Relaxed structures from a DFT study of cubic BN (F-43m) with Si on 1.56% of the B sites (1.3×10²¹ cm⁻³); periodic array of neutral dopants, at the undoped r2SCAN lattice

They can include metastable forms, forms that only their symmetry keeps from distorting, and reference structures, such as a clean host or a free molecule. Many lattices were held, and may come from another functional.

A doped cell (63 B, 64 N and 1 Si atoms), relaxed in r2SCAN on the undoped crystal's lattice:
128
Lattice="0 7.2194 7.2194 7.2194 0 7.2194 7.2194 7.2194 0" pbc="T T T"
Si 0 0 0
N 2.718 2.718 0.902
N 4.501 4.501 0.902
N 0.971 0.971 0.971
N 6.249 6.249 0.971
N 2.718 0.902 2.718
N 0.902 2.718 2.718
N 4.512 2.707 2.707
N 2.707 4.512 2.707
N 6.317 4.501 2.718
N 4.501 6.317 2.718
N 8.123 6.316 2.712
N 6.316 8.123 2.712
B 3.61 3.61 3.61
B 5.413 5.413 3.617
B 7.219 7.219 3.618
B 9.025 9.025 3.617
N 4.501 0.902 4.501
N 2.707 2.707 4.512
N 6.317 2.718 4.501
N 0.902 4.501 4.501
N 4.512 4.512 4.512
N 8.123 4.512 4.512
N 2.718 6.317 4.501
N 6.317 6.317 4.513
N 9.927 6.316 4.512
N 4.512 8.123 4.512
N 8.122 8.122 4.513
N 6.316 9.927 4.512
B 5.413 3.617 5.413
B 3.617 5.413 5.413
B 7.22 5.416 5.416
B 5.416 7.22 5.416
B 9.023 7.218 5.416
B 7.218 9.023 5.416
B 10.822 9.025 5.413
B 9.025 10.822 5.413
N 6.249 0.971 6.249
N 0.971 6.249 6.249
N 4.501 2.718 6.317
N 8.123 2.712 6.316
N 2.718 4.501 6.317
N 6.317 4.513 6.317
N 9.927 4.512 6.316
N 4.513 6.317 6.317
N 8.122 6.317 6.317
N 11.727 6.316 6.316
N 2.712 8.123 6.316
N 6.317 8.122 6.317
N 9.925 8.122 6.317
N 4.512 9.927 6.316
N 8.122 9.925 6.317
N 6.316 11.727 6.316
B 7.219 3.618 7.219
B 5.416 5.416 7.22
B 9.023 5.416 7.218
B 3.618 7.219 7.219
B 7.219 7.219 7.219
B 10.82 7.219 7.219
B 5.416 9.023 7.218
B 9.023 9.023 7.22
B 12.599 9.059 7.222
B 7.219 10.82 7.219
B 10.829 10.829 7.221
B 9.059 12.599 7.222
N 6.316 2.712 8.123
N 4.512 4.512 8.123
N 8.122 4.513 8.122
N 2.712 6.316 8.123
N 6.317 6.317 8.122
N 9.925 6.317 8.122
N 4.513 8.122 8.122
N 8.122 8.122 8.122
N 11.727 8.123 8.123
N 6.317 9.925 8.122
N 9.927 9.927 8.123
N 8.123 11.727 8.123
B 9.025 3.617 9.025
B 7.218 5.416 9.023
B 10.822 5.413 9.025
B 5.416 7.218 9.023
B 9.023 7.22 9.023
B 3.617 9.025 9.025
B 7.22 9.023 9.023
B 10.824 9.028 9.028
B 5.413 10.822 9.025
B 9.028 10.824 9.028
B 12.63 10.835 9.028
B 10.835 12.63 9.028
B 12.599 7.222 9.059
B 14.436 9.059 9.059
B 7.222 12.599 9.059
B 9.059 14.436 9.059
N 6.316 4.512 9.927
N 4.512 6.316 9.927
N 8.122 6.317 9.925
N 6.317 8.122 9.925
N 9.927 8.123 9.927
N 8.123 9.927 9.927
N 11.731 9.927 9.927
N 9.927 11.731 9.927
B 9.025 5.413 10.822
B 7.219 7.219 10.82
B 10.829 7.221 10.829
B 5.413 9.025 10.822
B 9.028 9.028 10.824
B 12.63 9.028 10.835
B 7.221 10.829 10.829
B 10.829 10.829 10.829
B 14.437 10.829 10.829
B 9.028 12.63 10.835
B 12.63 12.63 10.824
B 10.829 14.437 10.829
N 6.316 6.316 11.727
N 8.123 8.123 11.727
N 9.927 9.927 11.731
N 11.731 11.731 11.731
B 9.059 7.222 12.599
B 10.835 9.028 12.63
B 7.222 9.059 12.599
B 9.028 10.835 12.63
B 12.63 10.824 12.63
B 10.824 12.63 12.63
B 14.436 12.599 12.599
B 12.599 14.436 12.599
B 9.059 9.059 14.436
B 10.829 10.829 14.437
B 12.599 12.599 14.436
